Simulation summary

## LaB$_{2}$C$_{4}$ (No. 63)
r2SCAN results
crystallographic density D$_{x}$: 4.07 g/cc
E$_{compound}$ − E$_{competing}$ phases: 53 meV/atom
cohesive energy per atom: 6.99 eV per atom
Fermi-level density of states: 0.24 per eV per atom

## AuCsI$_{2}$Br (No. 139)
r2SCAN+rVV10 results
V/N: 38 Å³/atom

## Y$_{2}$CBr$_{2}$ (No. 166)
rev-vdW-DF2 results
E$_{f}$: -1.4 eV per atom

## Al$_{2}$ReMoGe$_{2}$ (No. 99)
r2SCAN results
net spin moment: 0.0 μB per atom

## SnThPo (No. 139)
phonons alone in r2SCAN, at 300 K results
electron λ$_{mfp}$ (300 K, r2SCAN): 24.0 nm

## LiVIrGa (F-43m)
r2SCAN+rVV10 results
net spin moment: 0.0 μB per atom

## LaTlF$_{4}$ (No. 123)
r2SCAN results
optical dielectric constant: 2.78
lowest optic-mode frequency ω$_{opt}$,min: 55 cm^-1
maximum phonon frequency ω$_{max}$: 382 cm^-1

## PO$_{2}$ (No. 9)
HSE06 results
net spin moment: 0.0 μB per atom

## PdSe2 (C2/c)
optB86b-vdW results
computed band gap: 0.0 eV
experiment: PdSe2 (layered pentagonal, Pbca): band gap = 0.5 eV (optical transmission and reflection)

## SrZr3N4 (R-3m)
r2SCAN results
V/N: 13 Å³/atom

## ZrCuSiAs-type ZnLaAsO, temperature: 300
r2SCAN results
four-phonon contribution to the total scattering rate of heat-carrying phonons at 300 K (BTE, r2SCAN): 6 %
phonon mean-free-path at a normalised accumulated thermal conductivity of 0.5 at 300 K (Peierls–Boltzmann equation, r²SCAN): 20.1 nm

## ThLa$_{3}$ (No. 123)
phonons alone in PBEsol, at 300 K results
electronic mean free path ℓ at T = 300 K: 1.4 nm